Q: What does DFT-PBE give for NaSnP in #186 ((101̄0)-plane biaxial strain: +2%)?
A: The frequency of the lowest Γ-point optical mode (negative values denote imaginary frequencies) is 26.47 1/cm.

Q: What does B3LYP+D3(BJ)-ATM give for Ba₂BiTaO₆ in #148 ((0001)-plane biaxial strain: +1.6%)?
A: The computed band gap is 3.98 eV.
Experimentally, Ba2BiTaO6 (R-3) has a band gap of 3.2 eV (film, 40 nm, optical absorption).

Task: estimate the DFT-r2SCAN result for RuWO5 in P4/mmm (remark: doubtful: it includes the strain energy of another functional's geometry).
Answer: total energy with respect to the I4mm-ordered phase 3.406 meV per atom

Q: What does RPBE give for KNaCl2 in R-3m (remark: without LO-TO splitting)?
A: The maximum zone-center phonon frequency (no LO-TO splitting) is 164 1/cm.

Task: estimate the MACE-MPA-0 (machine-learned potential) result for Ta₄Mo₂RuCo in #166.
Answer: incompressibility 274 GPa

Q: What does DFT-r2SCAN give for aluminium trichloride in #12 (pressure: 2 GPa)?
A: The computed direct band gap is 5.743 eV.

Q: What does DFT-PBE give for Ti₂MoWCN in #44?
A: The a is 4.196 Å, the unit-cell parameter b is 4.277 Å, the c lattice constant is 8.470 Å, the density is 8.773 g/cm^3, the avg. NN distance r_NN is 2.044 Å and the minimum distance from C to its nearest neighbors is 2.059 Å.

Q: What does DFT-PBE give for MgTiO3 in C2/m (+2% biaxial strain in the (001) plane)?
A: The d_max from Mg to its first coordination shell is 1.996 Å and the strain perpendicular to the (001) plane is -1.889 %.

Q: What does DFT-PBE give for a sheet of Ga2SeS (+3% biaxial strain in its plane)?
A: The electron affinity χ is 4.44 eV.

Q: What does PET-MAD-S 1.6 (machine-learned potential) give for Ca₄PdO₆ in #167 ((0001)-plane biaxial strain: -2.4%)?
A: The volume is 12.2 A^3/atom.

Task: estimate the DFT-PBE result for ScAlN2 in C2/m.
Answer: computed direct band gap 2.432 eV

Q: What does MACE-MPA-0 (machine-learned potential) give for wurtzite lithium bromide in #186?
A: The volume is 26.2 A^3/atom.
In the lab, LiBr (Fm-3m) shows a volume of 20.81 Å³/atom (diffraction).

Q: What does PBE+D3(BJ) give for ordered W₀.₇₅Mo₀.₂₅Te₂ in #6?
A: The a is 6.274 Å, the unit-cell parameter b is 3.481 Å, the c lattice constant is 13.41 Å, the density is 9.458 g/cm^3, the avg. NN distance r_NN is 2.736 Å and the cell angle beta (conventional cell) is 90.05 degrees.

Task: estimate the RPBE result for GaVC₂ in #186.
Answer: m_h* (harmonic average over directions) 0.545 m₀

Q: What does DFT-PBE give for a sheet of ZnAl2S4?
A: The computed band gap is 1.60 eV.

Task: estimate the CHGNet 0.3.0 (machine-learned potential) result for WVO₄ in #65 (remark: doubtful: it relaxed to a cell whose proportions differ from the given one's by over 8%; without LO-TO splitting).
Answer: maximum zone-center phonon frequency (no LO-TO splitting) 613 1/cm

Task: estimate the DFT-PBE result for lithium scandium tetrafluoride in #166 (remark: without LO-TO splitting).
Answer: maximum zone-center phonon frequency (no LO-TO splitting) 480 1/cm

Q: What does LAK give for NaMnVF₆ in #102 ((001)-plane biaxial strain: +0.5%)?
A: The magnetic moment is 0.78 μ_B/atom.

Task: estimate the rev-vdW-DF2 result for Cu₂SeBr₂ in #47 (pressure: 1 GPa).
Answer: N(E) within ~0.2 eV of E_F 0.821 states/eV per atom

Q: What does HSE06@PBE give for ordered Ta₀.₇₅Nb₀.₂₅NO in #8 ((100)-plane biaxial strain: -1%)?
A: The computed band gap is 3.52 eV.

Task: estimate the DFT-PBEsol result for Cd3S2Se in P3m1 (-1% biaxial strain in the (10-10) plane).
Answer: c lattice constant 20.23 Å, density 5.217 g/cm^3, avg. NN distance r_NN 2.529 Å, minimum distance from S to its nearest neighbors 2.510 Å, d_max from S to its first coordination shell 2.532 Å and strain perpendicular to the (101̄0) plane 1.142 %

Q: What does DFT-r2SCAN give for cubic perovskite barium ruthenium trioxide (pressure: 8 GPa)?
A: The N(E) within ~0.2 eV of E_F is 0.257 states/eV per atom, the DOS spin polarization near E_F is -50.43 % and the largest atomic spin magnetic moment is 1.155 Bohr magnetons.

Q: What does DFT-PBEsol give for Fe₂Co₅Ni in #123 (uniaxial strain ε = -1% along [001])?
A: The N(E) within ~0.2 eV of E_F is 1.115 states/eV per atom, the DOS spin polarization near E_F is -59.75 %, the largest atomic spin magnetic moment is 2.339 Bohr magnetons, the elastic strain energy is 0.692 meV per atom and the uniaxial normal stress (compression negative) is -1.844 GPa.

Task: estimate the DFT-PBE result for NbCr2Si6 in C222 (+2% biaxial strain in the (001) plane).
Answer: N(E) within ~0.2 eV of E_F 0.430 states/eV per atom, elastic strain energy 11.43 meV per atom and avg. in-plane stress (+ = tension) 6.952 GPa